crystal, space group, theory, atomic volume [Å³/atom], experiment
SrCu2N2, P2/m, r2SCAN meta-GGA, 14.0, -
Fe2CoNi, Pmmm, GGA-PBEsol, 10.8, -
Cd₅S₂SeTe₂, "R3m, No. 160", GGA-PBEsol, 29.1, -
B1 yttrium mononitride, -, r2SCAN+rVV10, 14.6, volume 14.65 Å³/atom (diffraction)
zinc-blende AlP, F-43m, r2SCAN+rVV10, 20.4, -
Al₈Te₃Se₃S₂, "Pm, No. 6", r2SCAN+D3(BJ), 26.4, -
K2TaNbO6, Fm-3m, SevenNet-l3i5+D3(BJ) (machine-learned potential), 13.0, -
ordered GaAs₀.₇₅P₀.₂₅, "P4̄3m, No. 215", WC, 22.4, -